First-principles data

At the r2SCAN level, a 2D sheet of rhombohedral Cr2 Ge1 Se6 Si1 [R3, no. 146] (1-layer) shows a maximum site-projected spin moment of 3.203 μB.
According to WC, Ni7Ag [Fm-3m] has a density of states within about 0.4 eV of the Fermi energy of 1.529 states/eV per atom, a spin polarization ratio near the Fermi energy of -58.43 % and a maximum site-projected spin moment of 0.628 μB.
At the PBE level, Bi incorporated on the Sb sublattice (Bi(Sb)) in β-AgMgSb (1 in every 8 substituted) shows a substitution energy E_sub of 0.15 eV.
At the r2SCAN+D4 level, Br incorporated on the Te sublattice (Br(Te)) (site 3 of 5) in triclinic S1 Sb4 Te5 [P1, no. 1] (1 in every 15 substituted) (remark: doubtful: it includes the strain energy of another functional's geometry) shows a substitution energy E_sub of -0.20 eV.
According to LDA, the (110) surface of TiNiCu [I4mm] (4.3 Å film) has a WF of 4.66 eV.
At the PBEsol level, ScGaAl6N8 [F-43m] shows a G_H of 95.34 GPa, a VRH Young's modulus of 245.1 GPa, a highest zone-center phonon frequency of the computed cell of 734.6 cm-1 and an energy relative to the composition-weighted average of GaAl3N4 and ScAl3N4 in their P-43m forms of 5.852 meV/atom.
According to PET-OMat-S (machine-learned potential), a neutral vacancy on the Y sublattice (V(Y)) in monoclinic In1 N5 Sc2 Y2 [C2/m, no. 12] (30-atom supercell, referenced to the pure elements) has a ΔE_f of 8.31 eV.
At the PBEsol level, Ge incorporated on the Zr sublattice (Ge(Zr)) in tetragonal K2 O6 W1 Zr1 [P4/mmm, no. 123] (1 in every 4 substituted) (remark: doubtful) shows a density of states within about 0.4 eV of the Fermi energy of 0.078 states/eV per atom.
At the r2SCAN+SOC level, triclinic C1 Ge1 Si10 Sn8 [P1, no. 1] shows a cell volume per atom of 24.2 Å^3/atom.
At the LAK level, Ga incorporated on the Al sublattice (Ga(Al)) in B2 CoAl [Pm-3m, no. 221] (1 in every 16 substituted) (remark: doubtful: it includes the strain energy of another functional's geometry) shows a substitution energy E_sub of 0.82 eV.
At the SevenNet-l3i5 (machine-learned potential) level, zinc blende AlSb shows a ΔH_f of -0.18 eV atom⁻¹. In the lab, it shows a formation enthalpy of -50.4 kJ/mol.
At the RPBE level, Ga3AlO6 [Cm] shows a calculated E_gap of 2.53 eV. Experiment gives Al0.5Ga1.5O3 (alloy, monoclinic beta, C2/m) a band gap of 5.15 eV (film, XPS energy loss onset).
At the revPBE level, orthorhombic Co1 Ge1 Ni1 Si1 (010) [Pmc21, no. 26] (11.6 Å thin film) shows a density of states within about 0.2 eV of the Fermi energy of 0.365 states/eV per atom.
At the HSE06 level, a 2D sheet of t-BaSnF4 (2 monolayers) (remark: doubtful: the step to a band edge, which was taken from another method's bands, may not hold here) shows a calculated minimum direct band gap of 4.371 eV.
At the PBEsol level, the (010) surface of SrF2 [Pnma] (7.5 Å film) shows a calculated E_gap of 6.17 eV.
According to PBE+D3(BJ), a sheet of SnPtSe4 [C2/m] (3 layers) has a calculated minimum direct band gap of 0.542 eV.
At the PBE level, NbFeSb [F-43m] shows a calculated largest spacing between adjacent energy levels near the Fermi level of 0.535 eV and a calculated electronic gap between occupied and empty levels of 0.535 eV. When it is measured, the band gap is 0.51 eV (at an unstated temperature, from high-temperature transport measurements).
At the PBEsol level, a 2D sheet of In6 S1 Te5 (remark: doubtful) shows an electron affinity of 4.00 eV.
At the PBEsol level, rhombohedral Al3 As5 In2 [R3m, no. 160] shows a lattice parameter along the a axis of 4.131 Å, a unit-cell edge length c of 50.63 Å, a density ρ of 4.563 g/cc, a mean nearest-neighbour distance of 2.489 Å and a separation of the closest pair of atoms of 2.446 Å.
According to rev-vdW-DF2, a neutral vacancy on the S sublattice (V(S)) (site 2 of 3) in trigonal S3 Se1 Sn1 Zr1 [P3m1, no. 156] (24-atom supercell, referenced to the pure elements) has a ΔE_f of 1.64 eV.
At the PBE level, a neutral vacancy on the Ni sublattice (V(Ni)) in orthorhombic Al3 Ni1 [Cmmm, no. 65] (48-atom supercell, Ni-rich conditions) (remark: doubtful: it includes the strain energy of another functional's geometry) shows a ΔE_f of 1.58 eV.
At the PBE level, hexagonal Hf1 P1 Sb1 Ti1 (11-20) [P63mc, no. 186] (5.6 Å thin film) shows a mean nearest-neighbour distance of 2.484 Å, a slab thickness d between the centres of the outermost atoms of 4.370 Å and a separation of the closest pair of atoms of 2.329 Å.
At the r2SCAN level, alpha-Sr3P2O8 [R-3m, no. 166] shows a lattice parameter along the a axis of 5.394 Å and a unit-cell edge length c of 19.82 Å. Experimentally, Sr3P2O8 (R-3m) has a = 5.39, c = 19.79 Å.
At the LDA level, P incorporated on the Se sublattice (P(Se)) (site 2 of 3) in trigonal Nb1 Se3 Te1 W1 [P3m1, no. 156] (1 in every 12 substituted) (remark: doubtful: the average over energy may be far from the value at the Fermi level itself, and can even change the other way) shows a density of states within about 0.4 eV of the Fermi energy of 0.476 states/eV per atom.
According to HSE06@PBE, a 2D sheet of tetragonal O2 Pb1 Sn1 [P4mm, no. 99] (1-layer) (remark: doubtful) has an E_vac − E_VBM of 6.35 eV.
At the PBE level, Hf substituting for Y in YAgF4 [R-3m] (1 in 4) (remark: doubtful) shows a substitution energy E_sub of 2.63 eV.
According to SCAN, a neutral vacancy on the Mg sublattice (V(Mg)) (site 2 of 2) in tetragonal Mg2 N4 Si1 Sn1 [I-4, no. 82] (32-atom supercell) has a calculated largest spacing between adjacent energy levels near the Fermi level of 1.453 eV and a calculated electronic gap between occupied and empty levels of 0.000 eV.
According to LDA, orthorhombic Hf1 Mo2 Se8 W1 [Pmm2, no. 25] has a density of states within about 0.4 eV of the Fermi energy of 0.336 states/eV per atom.
At the r2SCAN+rVV10 level, a sheet of Ge2Sb2S5 [P-3m1] (1 layer) shows an E_vac − E_VBM of 5.52 eV.
At the optB88-vdW level, Te incorporated on the Se sublattice (Te(Se)) in orthorhombic S1 Se1 Zr1 [Imma, no. 74] (1 in every 8 substituted) (remark: doubtful: it includes the strain energy of another functional's geometry) shows a substitution energy E_sub of 0.82 eV.
According to PBEsol, triclinic O3 Pb1 Ti1 [P-1, no. 2] has a calculated largest spacing between adjacent energy levels near the Fermi level of 2.333 eV and a calculated electronic gap between occupied and empty levels of 2.333 eV.
At the rev-vdW-DF2 level, a sheet of Na2ReI6 [R-3] (2 layers) shows a maximum site-projected spin moment of 2.299 μB.